## Bi2BrICl4, sheet, +1% biaxial strain in its plane
DFT-PBEsol results
conduction-band effective mass: 0.70 m_e

## silicon(IV) oxide (C2/c), biaxially strained by -0.8% in the (010) plane
DFT-PBEsol results
conduction-band effective mass: 0.53 m_e
measured: SiO2 (amorphous): electron mass 0.5 m_e (film, tunnelling effective mass, thermally grown thin oxide, Fowler-Nordheim tunnelling)

## gallium monoarsenide (P6₃/mmc), in the unit cell of AlAs
DFT-PBEsol results
remark: without LO-TO splitting
highest-frequency Γ mode without LO–TO splitting: 206 cm^-1
measured: unstrained GaAs (F-43m): highest zone-centre phonon 269 cm⁻¹ (far-infrared ellipsometry)

## Nb2WCN2 (I4mm)
SevenNet-l3i5 (machine-learned potential) results
C11: 382.5 GPa
C12: 320.9 GPa
C13: 170.4 GPa
C33: 361.6 GPa
C44: -69.68 GPa

## copper diphosphide (P2₁/c)
DFT (r2SCAN) results
computed direct band gap: 1.016 eV

## ordered Sn₀.₃Ge₀.₃Si₀.₄ (Imm2), biaxially strained by +2.4% in the (100) plane
GFN1-xTB (tight binding) results
average volume per atom: 26.2 Å3/atom

## CdI2-type FeBr2 (P-3m1)
rev-vdW-DF2 results
computed energy band gap: 0.00 eV

## ordered Sc₀.₅Al₀.₅N (Imma)
SevenNet-0 (machine-learned potential) results
average volume per atom: 10.1 Å3/atom

## MgZn₃Se₂Te₂ (P3m1), biaxially strained by +2.4% in the (0001) plane
PET-OMat-S (machine-learned potential) results
average volume per atom: 28.5 Å3/atom

## CdC₂Se₂ (Pc)
PET-OMAD-S (machine-learned potential) results
formation enthalpy: 0.84 eV per atom

## MgCd₂CoO₄ (R3m)
CHGNet 0.3.0 (machine-learned potential) results
remark: not the ground state
bulk elastic modulus: 88 GPa

## WC-type tantalum monoarsenide, biaxially strained by +3% in the (0001) plane
DFT-PBE results
remark: without LO-TO splitting
highest-frequency Γ mode without LO–TO splitting: 235 cm^-1
measured: unstrained TaAs (non-centrosymmetric body-centred tetragonal, I41md): highest zone-centre phonon 260.9 cm⁻¹ (single crystal, 300 K, polarized Raman scattering)